First-principles data

DFT-HSE06 predicts that Ge4SeS3 (P-1) has a calculated Eg of 1.65 eV. r²SCANh predicts that HgCdO2 (C2/m) has a calculated Eg of 1.78 eV. r²SCAN+U predicts that Ba3Fe3TaSi2O14 (P321) has a calculated Eg of 2.98 eV. DFT-HSE06 predicts that AlZn2AgSe4 (I-42m) has a calculated Eg of 2.22 eV. DFT-HSE06 predicts that Ba2Mg(BO3)2 (R-3m) has a calculated Eg of 6.55 eV. DFT-HSE06 gives Sn3P4O14 (P2_1/c) a calculated Eg of 4.93 eV. DFT-HSE06 gives In6S7 (P2_1/m) a calculated Eg of 0.69 eV. When In6S7 (P21/m) is measured, the band gap is 0.93 eV (optical band-edge spectroscopy). r²SCANh predicts that YLu15O16Se8 (Cm) has a calculated Eg of 3.10 eV. DFT-HSE06 gives rutile MgF2 (P42/mnm) a calculated Eg of 9.54 eV. In the lab, it shows a band gap of 12.2 eV. DFT-HSE06 predicts that Na2ZnNbP3O12 (Cc) has a calculated Eg of 4.05 eV. GW (G0W0@r²SCAN) gives Ga2InAs3 (Cc) (start: r²SCAN) a calculated Eg of 1.02 eV. DFT-HSE06 predicts that Eu4H9 (I4/mmm) has a calculated Eg of 0.00 eV. DD-RSH-CAM gives SmBiS3 (Pnma) (remark: 4f levels left out) a calculated Eg of 2.38 eV. DFT-HSE06 predicts that Nb4In3Bi8AsO28 (P2/m) has a calculated Eg of 1.93 eV. DFT-r2SCAN predicts that L10 GaMn has a calculated Eg of 0.00 eV. DFT-HSE06 gives Mn2TeO6 (P4_2/mnm) a calculated Eg of 2.29 eV.